Calculated properties

When cubic Rb<sub>2</sub>CoF<sub>6</sub> [Fm-3m] is calculated with AM05, the magnetic moment per atom is 0.11 μ_B/atom.

We ran GFN1-xTB (tight binding) on cubic Pd<sub>7</sub>Al [Fm-3m] and found that its bulk modulus B<sub>0</sub> is 141 GPa.

When tetragonal Sr<sub>4</sub>Al<sub>2</sub>C [I4<sub>1</sub>/amd] is calculated with r²SCAN, the density of states within about 0.4 eV of the Fermi energy is 0.860 states/eV per atom.

We ran LAK on rhombohedral Ca<sub>3</sub>NiMnO<sub>6</sub> [R-3c] (-1.2% biaxial strain in the (11-20) plane) (remark: not the ground state) and found that its largest atomic spin magnetic moment is 2.753 μ_B. When unstrained Ca3NiMnO6 (R-3c) is measured, the ordered moment is 2.2 μB (for Mn, neutron powder diffraction).

We ran rVV10 on monoclinic C<sub>13</sub>H<sub>10</sub>N<sub>4</sub>S<sub>5</sub> [C2] and found that its atomic volume is 12.3 Å³ per atom.

We ran PBEsol on monoclinic Ba<sub>5</sub>Mg [C2/m] (remark: without LO-TO splitting) and found that its top zone-centre optical mode is 158 cm-1.

When tetragonal Mn<sub>3</sub>Co<sub>3</sub>Ni [I4mm] is calculated with MACE-MPA-0 (machine-learned potential) (remark: not the ground state), the lowest q = 0 optical phonon frequency ν<sub>opt</sub> (minus sign if imaginary) is 81.20 cm-1.

We ran PBEsol on keatite (silica) [P4<sub>3</sub>2<sub>1</sub>2] (-1.5% uniaxial strain along [001]) and found that its average lateral strain is 0.231 %.

When trigonal Hf<sub>5</sub>TaNbC<sub>3</sub> [P3m1] is calculated with HSE06, the theoretical bandgap energy is 0.00 eV.

We ran SevenNet-l3i5 (machine-learned potential) on tetragonal RhNi<sub>4</sub> [I4/mmm] (+2% biaxial strain in the (001) plane, other dimensions held) and found that its energy relative to the unstrained structure is 12.13 meV/atom and its average of the two in-plane principal stresses (tension taken as positive) is 8.012 GPa.

We ran MACE-MPA-0 (machine-learned potential) on orthorhombic Ti<sub>2</sub>Co<sub>3</sub>Al [Cmmm] and found that its G<sub>H</sub> is 69.36 GPa, its E<sub>VRH</sub> is 183.9 GPa, its Poisson's ratio ν<sub>H</sub> in the Hill approximation is 0.326, its polycrystalline longitudinal sound velocity is 6.411 km/s, its aggregate shear-wave velocity V<sub>S</sub> is 3.256 km/s and its Debye temperature (elastic) is 466.0 K.

When 1T-platinum disulfide (+3.38% shear strain between [1-100] and [0001]) is calculated with GFN1-xTB (tight binding) (remark: doubtful: it relaxed to a cell whose proportions differ from the given one's by over 8%), the energy relative to the unstrained structure is -46.31 meV/atom and the σ<sub>shear</sub> is 2.674 GPa.

When rhombohedral ZnLa<sub>2</sub>MnO<sub>6</sub> [R-3] is calculated with PBEsol, the magnetic moment per atom is 0.30 μ_B/atom.

We ran PET-OMat-S (machine-learned potential) on monoclinic Pb<sub>5</sub>Si<sub>4</sub>C<sub>3</sub> [Pm] (at 1 GPa) and found that its atomic volume is 23.5 Å³ per atom.

We ran SevenNet-l3i5 (machine-learned potential) on tetragonal Sr<sub>2</sub>RuZrO<sub>6</sub> [P4/mmm] and found that its lowest q = 0 optical phonon frequency ν<sub>opt</sub> (minus sign if imaginary) is -72.02 cm-1.

When tetragonal LiIn<sub>5</sub>S<sub>4</sub>Se<sub>4</sub> [P-42m] (+2% uniaxial strain along [110], other dimensions held) is calculated with PBEsol (remark: doubtful), the hole effective mass (harmonic mean over directions) is 0.405 m_0.

When tetragonal LaMnTiPb<sub>2</sub> [I-4m2] is calculated with PBEsol (remark: not the ground state; doubtful), the density of states within about 0.2 eV of the Fermi energy is 0.886 states/eV per atom, the electron spin polarization in an energy window around E<sub>F</sub> is -15.57 %, the largest atomic spin magnetic moment is 3.242 μ_B, the MAE (positive for easy axis) is 0.359 meV/atom, the magnetocrystalline anisotropy constant K (K > 0 for an easy axis) is 2.397 MJ/m³ and the atomic orbital magnetic moment (most magnetic element) is 0.041 μ_B.

We ran r²SCAN on cubic Mg<sub>2</sub>RuH<sub>6</sub> [Fm-3m] (at 6 GPa) and found that its theoretical E<sub>g</sub> (direct) is 3.583 eV.

We ran MACE-MPA-0 (machine-learned potential) on tetragonal gold(II) sulfate [I-4] and found that its elastic tensor component C<sub>11</sub> is -35.52 GPa, its elastic tensor component C<sub>12</sub> is 149.7 GPa, its elastic tensor component C<sub>13</sub> is 22.24 GPa, its elastic tensor component C<sub>33</sub> is 41.23 GPa and its elastic tensor component C<sub>44</sub> is 17.07 GPa.

When tetragonal Ta<sub>2</sub>Co [I4/mcm] (+3% uniaxial strain along [110]) is calculated with PBEsol+DMFT, the largest paramagnetic-state d-shell local moment at long times is 0.085 μ_B, the largest instantaneous d-shell magnetic moment is 1.439 μ_B and the mass enhancement m*/m is 1.083.

When orthorhombic Co<sub>3</sub>PdPt<sub>2</sub> [Amm2] is calculated with PBEsol, the density of states within about 0.2 eV of the Fermi energy is 0.894 states/eV per atom, the electron spin polarization in an energy window around E<sub>F</sub> is -65.57 % and the largest atomic spin magnetic moment is 1.962 μ_B.

We ran RS-DDH on trigonal TlNiAlF<sub>6</sub> [P312] (+1.2% biaxial strain in the (0001) plane) and found that its magnetic moment per atom is 0.22 μ_B/atom.

We ran WC on tetragonal PdTl<sub>2</sub>F<sub>5</sub> [P4/mmm] and found that its theoretical bandgap energy is 0.00 eV.

We ran PBEsol+D3(BJ) on trigonal Ga<sub>3</sub>Se<sub>2</sub>S [P3m1] (-0.75% biaxial strain in the (0001) plane) and found that its atomic volume is 22.0 Å³ per atom.